* Cd2 Te3 Zn1 (space group P3m1): bond-order (force field) volume 31.8 Å³ per atom
* Cr1 In2 O6 (space group P-31m): DFT (PBEsol) volume 11.2 Å³ per atom
* TaMoSe4 (space group Cm): rev-vdW-DF2 volume 21.0 Å³ per atom
* Ge2 N8 Si1 Sn1 Zn4 (space group P1): DFT (PBE) volume 11.9 Å³ per atom
* Cd2 In2 O5 (space group P-3m1): PBE+D3(BJ) volume 13.4 Å³ per atom
* K1 Se2 Ti1 (space group R3m): MACE-MPA-0 (machine-learned potential) volume 24.4 Å³ per atom
* Ni2Cu3Au3 (space group P2/m): PET-OMat-S (machine-learned potential) volume 13.9 Å³ per atom
* Al1 La1 N6 Sc4 (space group C2/m): r2SCAN meta-GGA volume 12.2 Å³ per atom
* In1 Sb1 Se1 Te2 (space group R3m): PET-MAD-S 1.6+D3(BJ) (machine-learned potential) volume 29.4 Å³ per atom
* MgLa2O4 (space group I4/mmm): DFT (PBEsol) volume 13.3 Å³ per atom
* Mg1 O4 Si1 Zn1 (space group Imma): DFT (PBEsol) volume 9.6 Å³ per atom
* ordered HgS0.5Te0.5 (space group R3m): MACE-MPA-0 (machine-learned potential) volume 32.2 Å³ per atom
* ordered SnS1.25Se0.75 (space group R3m): DFT (PBEsol) volume 24.4 Å³ per atom
* Ge1 Se1 Sn1 Te1 (space group Pm): rev-vdW-DF2 volume 27.9 Å³ per atom
* C5 Hf2 Nb2 Ta1 (space group C2/m): rev-vdW-DF2 volume 11.5 Å³ per atom
* tetragonal SrHfO3 (space group I4/mcm): DFT (PBEsol) volume 13.4 Å³ per atom
* zinc-blende ZnSe (space group F-43m): MACE-MPA-0+D3(BJ) (machine-learned potential) volume 22.8 Å³ per atom [measured: volume = 22.55 Å³/atom (diffraction)]
* Ba1 Ca1 O6 Pb1 W1 (space group I-4): vdW-DF2 volume 15.7 Å³ per atom
* Ca1 Ir2 O6 Sr1 (space group Amm2): DFT (PBE) volume 12.1 Å³ per atom
* tetragonal hafnia: MACE-MPA-0 (machine-learned potential) volume 11.3 Å³ per atom [measured: HfO2 (P21/c): volume = 11.53 Å³/atom (diffraction)]
* Al1 Cu2 Ga1 S4 (space group I-4): rev-vdW-DF2 volume 18.9 Å³ per atom
* ordered Na0.75Li0.25F (space group Pm-3m): PBE+D3 volume 11.7 Å³ per atom
* C3 Ge4 Sn3 (space group Cm): DFT (PBEsol) volume 18.8 Å³ per atom
* Pt2GeSi (space group Pmn21): DFT (PBE) volume 16.1 Å³ per atom